Simulation summary

When cubic CsCr3F10 (Fm-3m) is calculated with DFT-r2SCAN, the calculated band gap on the k-point mesh, which may exceed the true gap (0 if below 0.1 eV) is 0.00 eV. When Pb2ZrTiO6 (P4/mmm) (started as P4/mmm) is calculated with DFT-r2SCAN (remark: doubtful), the conduction-band effective mass is 0.79 m_e. When orthorhombic ordered W0.5Mo0.5N (Pmm2) (-2.4% [001] uniaxial strain) is calculated with DFT-PBEsol, the longest W–neighbour distance in the first coordination sphere is 2.178 Å and the mean strain normal to the load axis is 0.594 %. We ran SevenNet-l3i5 (machine-learned potential) on MgCdZnO3 (P-3m1) (P-3m1 order with 0% unlike pairs) and found that its volume is 11.1 Å³/atom. We ran DFT-PBEsol on trigonal ordered In0.5Al0.5N (P3m1) and found that its θD from elastic constants is 528.7 K. We ran DFT-PBE on monoclinic GeSi2O6 (C2) ((001) plane strained biaxially by +0.5%) and found that its longest Ge–neighbour distance in the first coordination sphere is 1.754 Å and its out-of-plane strain normal to (001) is -0.196 %. When cubic PbZrO3 (Pm-3m) (external pressure of 5 GPa) is calculated with revTPSS, the B0 is 188 GPa. When PbZrO3 (Pbam) at ambient pressure is measured, the bulk modulus is 102 GPa. We ran rev-vdW-DF2 on trigonal FeI2 (P-3m1) (+3% (0001) biaxial strain, out-of-plane dimension fixed) and found that its density of states within about 0.4 eV of the Fermi energy is 1.021 states/eV per atom, its largest on-site spin moment is 3.364 Bohr magnetons, its strain-induced change in total energy is 11.46 meV per atom and its mean in-plane stress (negative in compression) is 1.896 GPa. In experiments on unstrained FeI2 (P-3m1), the ordered moment is 3.7 μB (for Fe). When monoclinic Co2Ni2GeSi3 (Pm) is calculated with rSCAN, the density of states within about 0.2 eV of the Fermi energy is 0.309 states/eV per atom. When monoclinic Na2CaSnO4 (C2/m) (+1.6% (010) biaxial strain, out-of-plane dimension fixed) is calculated with PET-OMAD-S (machine-learned potential), the strain-induced change in total energy is 3.481 meV per atom and the mean in-plane stress (negative in compression) is 2.635 GPa. We ran HSE06@PBE on NaBaZrBiO6 (F-43m) (+1% biaxial strain in the (001) plane, other dimensions held) and found that its calculated electronic band gap is 2.93 eV. When TlNaF2 (R-3m) is calculated with SevenNet-0+D3(BJ) (machine-learned potential), the volume is 16.4 Å³/atom. We ran BLYP on monoclinic NbTi3O8 (C2/m) ((100) plane strained biaxially by -1.2%) (remark: doubtful: the average over energy may be far from the value at the Fermi level itself, and can even change the other way) and found that its density of states within about 0.4 eV of the Fermi energy is 0.350 states/eV per atom. When AlB2-type HfB2 (external pressure of 16 GPa) is calculated with AM05, the calculated electronic band gap is 0.00 eV. When HfB2 (P6/mmm) at ambient pressure is measured, the band gap is 0 eV (a metal, no gap). When C15 HfNi2 is calculated with DFT-PBEsol, the wavenumber of the lowest-lying optical phonon at the Brillouin zone centre (negative if imaginary) is 88.51 1/cm. We ran DFT-r2SCAN on wurtzite CdTe (P63mc) and found that its calculated smallest valence-to-conduction band gap at the same k-point is 1.211 eV. Experiment gives CdTe (P63mc) a band gap of 1.47 eV (film, UV-Vis absorption).